DFT results

Q: What does GGA-PBEsol give for Ba2In2O5 [Ima2] (-1.2% uniaxial strain along [100]) (remark: doubtful)?
A: The mean electronic relative permittivity is 4.661 and the long-wavelength refractive index (mean over directions) is 2.159.

Task: estimate the r2SCAN+D3(BJ) result for α-ZnP2 (-2.25% uniaxial strain along [001], other dimensions held).
Answer: mean electronic relative permittivity 9.081 and long-wavelength refractive index (mean over directions) 3.014
In experiments on unstrained ZnP2 (P41212), the refractive index is 3.28 (single crystal, at 632.8 nm, in the basal plane, 293 K).

Task: estimate the r²SCAN result for monoclinic Y2TeSeF2 [C2/m].
Answer: mean electronic relative permittivity 5.765 and long-wavelength refractive index (mean over directions) 2.401

Task: estimate the GGA-PBEsol result for InAlMo2O8 [P-3m1] (-0.5% biaxial strain in the (0001) plane).
Answer: mean electronic relative permittivity 3.692, long-wavelength refractive index (mean over directions) 1.921 and birefringence (extraordinary less ordinary index) -0.093

Q: What does DFT-LDA give for NaSrAlH6 [F-43m] (+4.5% shear strain between [001] and [110])?
A: The mean electronic relative permittivity is 4.138 and the long-wavelength refractive index (mean over directions) is 2.034.

Task: estimate the AK13 result for monoclinic HgSb2F8 [C2/m].
Answer: mean electronic relative permittivity 2.681 and long-wavelength refractive index (mean over directions) 1.637

Q: What does HLE16 give for hexagonal NaAgSe [P6_3/mmc] (remark: doubtful)?
A: The mean electronic relative permittivity is 5.261 and the long-wavelength refractive index (mean over directions) is 2.294.

Task: estimate the GGA-PBEsol result for monoclinic GeZrSnO6 [Cm].
Answer: mean electronic relative permittivity 4.495 and long-wavelength refractive index (mean over directions) 2.120

Q: What does AM05 give for cubic FrCsBaSrF6 [F-43m]?
A: The mean electronic relative permittivity is 2.277, the long-wavelength refractive index (mean over directions) is 1.509 and the birefringence (extraordinary less ordinary index) is 0.000.

Task: estimate the r²SCAN result for tetragonal Ba2PtH4 [I4/mmm] (on the lattice of Sr2PtH4) (remark: doubtful: two programs disagree under PBEsol).
Answer: mean electronic relative permittivity 7.058, long-wavelength refractive index (mean over directions) 2.657 and birefringence (extraordinary less ordinary index) -0.209

Task: estimate the HLE16 result for CsKRb2Li4Te4 [I4mm].
Answer: mean electronic relative permittivity 3.552, long-wavelength refractive index (mean over directions) 1.885 and birefringence (extraordinary less ordinary index) -0.076

Task: estimate the GGA-PBEsol result for orthorhombic Sr2Y3ScO8 [Pmn2_1].
Answer: mean electronic relative permittivity 4.332 and long-wavelength refractive index (mean over directions) 2.081

Task: estimate the SOGGA result for tetragonal MgAg2TiSe4 [I-4].
Answer: mean electronic relative permittivity 8.964 and long-wavelength refractive index (mean over directions) 2.994

Task: estimate the GGA-PBEsol result for monoclinic Mg2Cd2Zn2Se5S [C2] (remark: doubtful).
Answer: mean electronic relative permittivity 6.327 and long-wavelength refractive index (mean over directions) 2.515

Task: estimate the r²SCAN result for NaCuC2 [P4/mmm] (-1% biaxial strain in the (110) plane) (remark: doubtful).
Answer: mean electronic relative permittivity 4.659 and long-wavelength refractive index (mean over directions) 2.158

Q: What does r²SCAN give for Cd4MgS4Se [R3m] (+1.6% biaxial strain in the (11-20) plane) (remark: doubtful)?
A: The mean electronic relative permittivity is 5.307 and the long-wavelength refractive index (mean over directions) is 2.304.

Task: estimate the r²SCAN result for Cs2SrZn2SeS3 [Cm].
Answer: mean electronic relative permittivity 4.229 and long-wavelength refractive index (mean over directions) 2.057

Task: estimate the N12 result for rhombohedral Sr2ScNbO6 [R-3].
Answer: mean electronic relative permittivity 4.841, long-wavelength refractive index (mean over directions) 2.200 and birefringence (extraordinary less ordinary index) -0.018

Q: What does GGA-PBEsol give for orthorhombic Rb2Au2HfS4 [C222] (remark: doubtful)?
A: The mean electronic relative permittivity is 5.846 and the long-wavelength refractive index (mean over directions) is 2.418.

Q: What does AK13 give for tetragonal Sr2AlBiO6 [I4/m]?
A: The mean electronic relative permittivity is 4.197 and the long-wavelength refractive index (mean over directions) is 2.049.

Q: What does r2SCAN+D3(BJ)-ATM give for RbKAu2Se2 [Amm2]?
A: The mean electronic relative permittivity is 4.484 and the long-wavelength refractive index (mean over directions) is 2.118.

Q: What does EV93 give for KLiTl2O2 [Cm]?
A: The mean electronic relative permittivity is 4.635 and the long-wavelength refractive index (mean over directions) is 2.153.

Task: estimate the r²SCAN result for monoclinic CdMgZnS3 [Cc].
Answer: mean electronic relative permittivity 4.820 and long-wavelength refractive index (mean over directions) 2.196

Q: What does r2SCAN+D3(BJ) give for cubic Hf3N4 [I-43d]?
A: The mean electronic relative permittivity is 10.12, the long-wavelength refractive index (mean over directions) is 3.182 and the birefringence (extraordinary less ordinary index) is 0.000.